First-principles data

zinc-blende GaSb by MACE-MPA-0+D3(BJ) (machine-learned potential) => Voigt–Reuss–Hill shear modulus 25.53 GPa, modulus of elasticity (Hill average) 66.21 GPa, c11 73.14 GPa, c12 44.85 GPa, c44 37.89 GPa, ν_VRH 0.297 [experiment: shear modulus 34.2 GPa (isotropic average of measured elastic constants), Young's modulus 85 GPa (polycrystal, 298 K), C11 89.7 GPa (single crystal, 298 K, adiabatic), C12 40.33 GPa (single crystal, 293 K, ultrasonic), C44 43.16 GPa (single crystal, 298 K), Poisson's ratio 0.31 (zincblende)]